DFT results

According to PBEsol, Y3Sc2GaN6 [P3m1] (+0.8% biaxial strain in the (11-20) plane) (remark: doubtful: the gap is so narrow that the bands may be inverted) has a mean electron effective mass of 0.23 m_e.

At the PBEsol level, Pb6SSe2Te3 [C2/m] shows a computed smallest direct gap of 0.425 eV.

Measurements on unstrained PdCo (alloy, Fm-3m) find a saturation moment per atom of 1.165 μB (magnetic induction). According to PBEsol, PdCo [R-3m] (-1.5% biaxial strain in the (0001) plane) (remark: not the ground state) has a net magnetic moment of 0.00 μB/atom.

At the r2SCAN level, a 2D sheet of TaSe2 shows a density of states within about 0.2 eV of the Fermi level of 0.760 states/eV per atom.

According to PBE, ScLuAl2O6 [Pmma] has a hole mass (harmonic mean over directions) of 1.176 m_e.

According to PET-OMat-S (machine-learned potential), Y3Sc2AlN6 [P2/m] has a volume of 12.9 Å³/atom.

At the PBEsol level, alpha-CdP2 shows a hole mass (harmonic mean over directions) of 0.535 m_e.

According to HSE06@PBE, a 2D sheet of SnSSe (+4.8% biaxial strain in its plane) has a computed band gap of 1.90 eV.

At the PBE level, PbZrO2Se [P4mm] (+2% biaxial strain in the (100) plane, other dimensions held) shows a hole mass (harmonic mean over directions) of 0.671 m_e, an energy relative to the unstrained cell of 9.038 meV/atom and a mean in-plane stress, positive in tension of 3.545 GPa.

According to SCC-DFTB (tight binding), hexagonal diamond Si [P63/mmc] (+1% uniaxial strain along [1-100]) has a lowest optical phonon at the zone centre (negative if imaginary) of 125.1 cm⁻¹.

Experimentally, Cu2SnS3 (Cc) has a formation enthalpy of -263.8 kJ/mol (powder, measured enthalpy of 2CuS + SnS reaction). According to MACE-MPA-0 (machine-learned potential), mohite (Cu2SnS3) has a formation energy of -0.34 eV/atom.

In experiments on Mo5Si3 (I4/mcm), the formation enthalpy is -309.8 kJ/mol (tetragonal). According to LDA, D8m Mo5Si3 has a formation energy of -0.45 eV/atom.

According to PET-MAD-S 1.6 (machine-learned potential), TiSnO4 [Pnc2] (-2.4% uniaxial strain along [010], other dimensions held) has an energy relative to the unstrained cell of 5.603 meV/atom and a uniaxial stress, positive in tension of -6.797 GPa.

According to GW (G₀W₀@PBE), cubic perovskite KZnF3 [Pm-3m] (-1.6% uniaxial strain along [001]) (remark: doubtful: the step to a band edge, which was taken from another method's bands, may not hold here) has a computed band gap of 7.04 eV.

According to PBEsol, Hf4Pt3NiGe4 [R3m] has a mean electron effective mass of 1.09 m_e.

At the GFN1-xTB (tight binding) level, WSeS [Cm] (+1% biaxial strain in the (001) plane) shows a volume of 18.1 Å³/atom.

According to PET-MAD-S 1.6+D3(BJ) (machine-learned potential), NaH4N3C3O4 [P-1] (-1% uniaxial strain along [001]) has an energy relative to the unstrained cell of 0.223 meV/atom and a uniaxial stress, positive in tension of -0.837 GPa.

As measured, InSb (F-43m) has a Vickers hardness of 2.2 GPa (sphalerite, 50 g load), a longitudinal speed of sound of 3.8 km/s, a transverse speed of sound of 1.91 km/s (293 K) and a Debye temperature of 205 K. According to PBEsol, zinc-blende InSb [F-43m] has a Vickers hardness (empirical estimate) of 3.122 GPa, a longitudinal speed of sound in a polycrystal of 3.520 km/s, a transverse speed of sound in a polycrystal of 1.910 km/s and an elastic Debye temperature of 194.6 K.

At the LDA level, SnSiGeO6 [P2] shows a volume of 16.9 Å³/atom.

According to LDA, a 2D sheet of ordered Sn0.5Ge0.5Se0.5Te0.5 (+1.6% uniaxial strain in its plane, at right angles to a shortest lattice vector) has an energy relative to the unstrained cell of 0.610 meV/atom and a uniaxial stress, positive in tension of 0.290 N/m.

When SiC (3C, F-43m) is measured, the formation enthalpy is -62.7 kJ/mol (298 K). At the WC level, 33R-SiC shows a formation energy of -0.26 eV/atom.

When unstrained MnSi (P213) is measured, the band gap is 0 eV (a metal, no gap). According to PBEsol, FeSi-type MnSi (-1% biaxial strain in the (001) plane) has a computed band gap of 0.00 eV.

At the PBE level, niningerite (MgS) (+2.25% biaxial strain in the (111) plane) shows a mean electron effective mass of 0.35 m_e.

At the PBEsol level, W2Ru3 [I4/mmm] shows a density of 15.49 g/cm³, a mean distance to the nearest neighbour of 2.676 Å, a lattice constant a of 2.706 Å, a lattice constant c of 19.64 Å and a mean distance from the Ru site to its 8 nearest neighbours of 2.673 Å.